Computed values

PET-OMat-S (machine-learned potential) predicts that MgY2C2 (P-6m2) has a formation energy per atom of 0.16 eV atom⁻¹.
MACE-MPA-0 (machine-learned potential) predicts that ScBS3 (R-3c) has a formation energy per atom of -1.07 eV atom⁻¹.
Experiment gives bulk TlBr (CsCl type, Pm-3m) a band gap of 2.7 eV (approximate). r²SCAN+SOC gives rocksalt thallium monobromide(0 0 1) (Fm-3m) (13.5 Å slab) a calculated E_gap of 2.78 eV.
GGA-PBE predicts that NbRu3Al2(0 1 0) (Cmmm) (6.4 Å slab) has a WF of 4.69 eV.
optB88-vdW predicts that Ti3CN2(0 1 0) (Immm) (4.2 Å slab) (remark: doubtful: it includes the strain energy of another functional's geometry) has a surface energy γ of 1.77 J/m².
r²SCAN predicts that a neutral O monovacancy in lithium chromite (C2/m) (32 atoms/cell) has a total spin magnetic moment of the cell of 0.000 Bohr magnetons and a largest local magnetic moment (spin contribution) of 3.057 Bohr magnetons.
PET-OMAD-S+D3(BJ) (machine-learned potential) gives CuAlI4 (C2/m) (remark: without LO-TO splitting) an ω_max(Γ) of 296 cm⁻¹.
In the lab, ZnTe (cubic, F-43m) shows an electron affinity of 3.5 eV. GGA-PBEsol gives the (110) surface of ZnTe (F-43m) (8.7 Å film) an electron affinity of 3.57 eV.
r²SCAN+rVV10 gives barium yttrium niobate(1 1 0) (Fm-3m) (9.0 Å slab) an electron affinity of 2.90 eV.
r²SCAN gives a Hf dopant on a Nb site (3-fold site) in Nb4C3Si MAX phase (dopant: Hf, 12.5%) (remark: doubtful) an average DOS within approximately ±0.4 eV of the Fermi level of 0.350 states/eV per atom.
GGA-PBEsol predicts that a B dopant on a C site (site 2 of 5) in 15R-carborundum (1 of 20 replaced) has a lattice parameter a of 3.086 Å, a lattice parameter c of 38.06 Å, a mean dopant–neighbour distance over the 4 closest atoms of 1.950 Å and a relative variation of the volume per atom of 1.091 %.
SevenNet-l3i5 (machine-learned potential) gives WMoN(1 0 0) (I-4m2) (8.5 Å slab) a surface energy γ of 1.84 J/m².
PW91 gives a neutral Ti-on-vanadium antisite in TiVCo2Si2 (Pmn21) (24-atom host supercell, chemical potentials taken from the elemental phases) (remark: doubtful: it includes the strain energy of another functional's geometry) a formation energy of -0.67 eV.
In the lab, Se (P3121) shows a = 4.366, c = 4.954 Å (diffraction). r²SCAN+D3(BJ) predicts that trigonal elemental selenium (P3121) has a lattice parameter c of 5.021 Å.
GGA-PBE gives zinc silicon nitride(11-20) (R-3m) (4.2 Å slab) a WF of 4.43 eV.
r²SCAN gives Te substituting for As (next to 4 In) in In5AlP4As2 (P3m1) (1 in 8) a calculated largest E_g near the Fermi energy of 1.004 eV and a calculated energy gap between occupied and unoccupied states of 0.000 eV.
r²SCAN predicts that FeMoSi2(1 0 0) (P21) (9.3 Å slab) has an average DOS within approximately ±0.2 eV of the Fermi level of 0.560 states/eV per atom, a DOS spin polarization near E_F of -9.65 % and a largest local magnetic moment (spin contribution) of 2.221 Bohr magnetons.
GGA-PBE predicts that a neutral Ti self-interstitial in dipotassium hexafluorotitanate (P-3) (27 atoms/cell) has a maximum displacement of a host atom from its unrelaxed position of 0.202 Å.
TPSS predicts that Ga2Al3P2As3(1 0 0) (Imm2) (7.9 Å slab) has a valence band maximum below the vacuum level of 5.33 eV.
PBE+D3(BJ) predicts that WMoS2Se2 (P3m1) has a lattice parameter a of 3.221 Å and a lattice parameter c of 12.52 Å.
GGA-PBEsol predicts that zincblende SiSn(1 1 0) (H-capped slab of thickness 8.5 Å) has a surface formation energy with respect to the bulk and H2 molecules of 0.314 J/m².
GGA-PBEsol predicts that a neutral Fe monovacancy in iron hemiboride (I4/mcm) (24 atoms/cell) has an average DOS within approximately ±0.4 eV of the Fermi level of 0.878 states/eV per atom, a DOS spin polarization near E_F of -6.87 %, a total spin magnetic moment of the cell of 23.77 Bohr magnetons and a largest local magnetic moment (spin contribution) of 1.986 Bohr magnetons.
rev-vdW-DF2 gives Ni2Cl3Br (C2/m) (remark: doubtful) an electron effective mass m* of 1.17 mₑ.
BLYP gives Ge substituting for As in CuPt-ordered Ga2AsSb (R3m) (1 in 7) (remark: doubtful) an average DOS within approximately ±0.4 eV of the Fermi level of 0.137 states/eV per atom.
rev-vdW-DF2 gives hexagonal molybdenum monophosphide(11-20) (4.8 Å slab) a WF of 4.98 eV.
GGA-PBEsol predicts that a neutral F interstitial in HfZr3O8 (Pmm2) (24-atom cell, from the pure elements) has a formation energy of 0.77 eV.
In the lab, SnS2 (P-3m1) shows a band gap of 2.27 eV (monolayer). PBE+D3(BJ) predicts that a nanosheet of 1T-stannic sulfide (4-layer stack) has a calculated E_gap of 1.43 eV.
GGA-PBE predicts that neutral N in an interstitial position in WIr3O8 (Immm) (24-atom host supercell, chemical potentials taken from the elemental phases) has a formation energy of 3.36 eV.
PBE+D3(BJ) predicts that a nanosheet of Hf3TiSe8 (C2/m) (2-layer stack) (remark: doubtful: the cells may differ in a second way, such as a distortion that only some of them made, so their differences needn't come from the stated change) has an electron affinity of 5.23 eV.
GGA-PBEsol gives a (110) film of YCu (about 7 Å thick, with Sc for the outermost Y) an average DOS within approximately ±0.2 eV of the Fermi level of 1.067 states/eV per atom.
GGA-PBEsol predicts that a neutral Si monovacancy (site 2 of 2) in GeSi3O8 (C2/m) (36 atoms/cell) has an average outward displacement of the defect's nearest neighbors of 0.108 Å and a maximum displacement of a host atom from its unrelaxed position of 0.141 Å.
rev-vdW-DF2 predicts that PtPdSi2(1 0 0) (Pmn21) (5.3 Å slab) has an average DOS within approximately ±0.2 eV of the Fermi level of 0.442 states/eV per atom.